Q: What does r²SCAN+rVV10 give for Cr1 F6 Li2 (P4₂/mnm) (remark: the magnetic order is undecided)?
A: The highest magnetic moment on any atom is 1.62 Bohr magnetons, the J_s is 0.26 T and the energy by which FM order is favored over the best competing order is 0.0 meV per magnetic atom.

Task: estimate the r2SCAN result for As1 Co1 Mn1 (Pnma).
Answer: highest magnetic moment on any atom 3.69 Bohr magnetons, J_s 0.90 T, magnitude of the spin polarisation P at the Fermi energy 7 % and energy by which FM order is favored over the best competing order 31 meV per magnetic atom

Q: What does r2SCAN give for Li1 Mn1 Te2 (P312)?
A: The highest magnetic moment on any atom is 4.24 Bohr magnetons, the J_s is 0.49 T, the magnitude of the spin polarisation P at the Fermi energy is 93 % and the energy by which FM order is favored over the best competing order is 57 meV per magnetic atom.

Task: estimate the r2SCAN result for Mn5N3 (I4/mmm).
Answer: highest magnetic moment on any atom 3.39 Bohr magnetons, J_s 0.00 T, magnitude of the spin polarisation P at the Fermi energy 0.0 % and energy by which FM order is favored over the best competing order -207 meV per magnetic atom

Task: estimate the r2SCAN result for Cu1 F12 Sr5 (C2/m) (remark: the magnetic order is undecided).
Answer: highest magnetic moment on any atom 0.76 Bohr magnetons, J_s 0.04 T and energy by which FM order is favored over the best competing order 0.0 meV per magnetic atom

Q: What does r²SCAN+rVV10 give for I4 Li2 V1 (Cmmm)?
A: The highest magnetic moment on any atom is 2.68 Bohr magnetons, the J_s is 0.00 T and the energy by which FM order is favored over the best competing order is -1 meV per magnetic atom.

Task: estimate the r2SCAN result for Mn1 Rh1 Sn1 (P6₃/mmc).
Answer: highest magnetic moment on any atom 4.03 Bohr magnetons, J_s 0.96 T, magnitude of the spin polarisation P at the Fermi energy 4 % and energy by which FM order is favored over the best competing order 51 meV per magnetic atom

Q: What does r2SCAN give for Li2 Mn1 S2 (P-3m1)?
A: The highest magnetic moment on any atom is 4.44 Bohr magnetons, the J_s is 0.00 T and the energy by which FM order is favored over the best competing order is -6 meV per magnetic atom.

Q: What does r²SCAN+rVV10 give for Cl2 S6 V1 W3 (P3m1)?
A: The highest magnetic moment on any atom is 2.27 Bohr magnetons, the J_s is 0.00 T and the energy by which FM order is favored over the best competing order is -290 meV per magnetic atom.

Task: estimate the r2SCAN result for Fe1 K3 O9 Te2 (P-1) (remark: the magnetic order is undecided).
Answer: highest magnetic moment on any atom 3.74 Bohr magnetons, J_s 0.00 T and energy by which FM order is favored over the best competing order -134 meV per magnetic atom

Task: estimate the r2SCAN result for Ga2 Ir2 Mn8 Pt7 (I4mm).
Answer: highest magnetic moment on any atom 4.07 Bohr magnetons, J_s 0.00 T, magnitude of the spin polarisation P at the Fermi energy 0.0 % and energy by which FM order is favored over the best competing order -129 meV per magnetic atom

Task: estimate the r2SCAN result for Co3RhS8 (R-3).
Answer: highest magnetic moment on any atom 1.31 Bohr magnetons, J_s 0.27 T, magnitude of the spin polarisation P at the Fermi energy 100 % and energy by which FM order is favored over the best competing order 74 meV per magnetic atom

Q: What does r²SCAN+U give for brownmillerite-type Ca₂MnFeO₅?
A: The highest magnetic moment on any atom is 3.67 Bohr magnetons, the J_s is 0.00 T and the energy by which FM order is favored over the best competing order is -115 meV per magnetic atom.

Measurements on CuCrS2 (R3m) find an ordered moment of 2.37 μB (for Cr, by neutron diffraction).
Task: estimate the PBEsol result for CuCrS₂ (copper chromium disulfide) (R3m).
Answer: highest magnetic moment on any atom 2.36 Bohr magnetons, J_s 0.00 T and energy by which FM order is favored over the best competing order -56 meV per magnetic atom

Task: estimate the PBE result for B2 Co7 Fe8 Mn2 (Cmmm).
Answer: highest magnetic moment on any atom 2.81 Bohr magnetons, J_s 2.10 T, magnitude of the spin polarisation P at the Fermi energy 41 % and energy by which FM order is favored over the best competing order 71 meV per magnetic atom

Q: What does r²SCAN+rVV10 give for As3 Sb2 U3 (I4/mmm)?
A: The highest magnetic moment on any atom is 2.24 Bohr magnetons and the magnitude of the spin polarisation P at the Fermi energy is 55 %.

Task: estimate the r²SCAN+rVV10 result for Eu1 F6 Si1 (P4₂/mcm) (remark: the magnetic order is undecided).
Answer: highest magnetic moment on any atom 6.75 Bohr magnetons, J_s 0.82 T and energy by which FM order is favored over the best competing order 0.0 meV per magnetic atom

Q: What does r2SCAN give for Fe1 O2 Tl1 (R32)?
A: The highest magnetic moment on any atom is 3.49 Bohr magnetons, the J_s is 0.00 T and the energy by which FM order is favored over the best competing order is -450 meV per magnetic atom.

Task: estimate the r²SCAN+rVV10 result for Mn4As2Te (R-3m).
Answer: highest magnetic moment on any atom 4.27 Bohr magnetons, J_s 0.00 T and energy by which FM order is favored over the best competing order -287 meV per magnetic atom

Q: What does r2SCAN give for Ni1 O3 Rb1 (P6₃/mmc)?
A: The highest magnetic moment on any atom is 0.23 Bohr magnetons, the J_s is 0.16 T, the magnitude of the spin polarisation P at the Fermi energy is 100 % and the energy by which FM order is favored over the best competing order is 5 meV per magnetic atom.

Task: estimate the r²SCAN+U result for TlMn2F6 (I-4m2).
Answer: highest magnetic moment on any atom 3.91 Bohr magnetons, J_s 0.78 T, magnitude of the spin polarisation P at the Fermi energy 100 % and energy by which FM order is favored over the best competing order 6 meV per magnetic atom

Q: What does r²SCAN+rVV10 give for Mg3 Ni1 S4 (Pm-3m)?
A: The highest magnetic moment on any atom is 1.37 Bohr magnetons, the J_s is 0.00 T and the energy by which FM order is favored over the best competing order is -294 meV per magnetic atom.

Task: estimate the HSE06 result for Cu1 F5 Sr1 (C2/c).
Answer: highest magnetic moment on any atom 1.30 Bohr magnetons, J_s 0.00 T and energy by which FM order is favored over the best competing order -67 meV per magnetic atom

Q: What does PBE give for Co17 Sc2 (R-3m)?
A: The highest magnetic moment on any atom is 1.73 Bohr magnetons, the J_s is 1.29 T, the magnitude of the spin polarisation P at the Fermi energy is 70 % and the energy by which FM order is favored over the best competing order is 213 meV per magnetic atom.

Task: estimate the r²SCAN+U result for Fe2 Na1 O6 Y1 (P2₁/m).
Answer: highest magnetic moment on any atom 3.62 Bohr magnetons, J_s 0.88 T, magnitude of the spin polarisation P at the Fermi energy 100 % and energy by which FM order is favored over the best competing order 15 meV per magnetic atom

Experimentally, Co0.5Mn0.5B (alloy, Pnma) has a saturation moment per atom of 0.4245 μB (VSM).
Q: What does r2SCAN give for B2 Co1 Mn1 (Pmc2₁)?
A: The highest magnetic moment on any atom is 2.19 Bohr magnetons, the J_s is 0.84 T, the magnitude of the spin polarisation P at the Fermi energy is 49 % and the energy by which FM order is favored over the best competing order is 48.3 meV per magnetic atom.

Q: What does r²SCAN+rVV10 give for Cr1 Fe1 La2 O6 (P2₁/c)?
A: The highest magnetic moment on any atom is 3.85 Bohr magnetons, the J_s is 0.20 T and the energy by which FM order is favored over the best competing order is -66 meV per magnetic atom.

Q: What does PBE give for Fe4 Hf3 Si4 (Immm)?
A: The highest magnetic moment on any atom is 1.01 Bohr magnetons, the J_s is 0.00 T, the magnitude of the spin polarisation P at the Fermi energy is 0.0 % and the energy by which FM order is favored over the best competing order is -7 meV per magnetic atom.

In experiments on Fe3Al0.5Si0.5 (alloy, Fm-3m), the saturation moment per atom is 1.18 μB (spontaneous magnetisation at 300 K, vibrating sample magnetometer).
Q: What does r2SCAN give for Al1 Fe6 Si1 (P4/mmm)?
A: The highest magnetic moment on any atom is 2.71 Bohr magnetons, the J_s is 1.79 T, the magnitude of the spin polarisation P at the Fermi energy is 41 % and the energy by which FM order is favored over the best competing order is 55 meV per magnetic atom.

Task: estimate the PBE result for Mn2 Ni1 O6 W1 (R3).
Answer: highest magnetic moment on any atom 3.84 Bohr magnetons and J_s 0.00 T

Task: estimate the r²SCAN+rVV10 result for Gd2 O1 Se2 (Pnma).
Answer: highest magnetic moment on any atom 6.87 Bohr magnetons, J_s 0.00 T and energy by which FM order is favored over the best competing order -5 meV per magnetic atom

Task: estimate the r2SCAN result for Ba1 Co1 N1 (Pnma) (remark: the magnetic order is undecided).
Answer: highest magnetic moment on any atom 1.54 Bohr magnetons, J_s 0.33 T, magnitude of the spin polarisation P at the Fermi energy 54 % and energy by which FM order is favored over the best competing order 3 meV per magnetic atom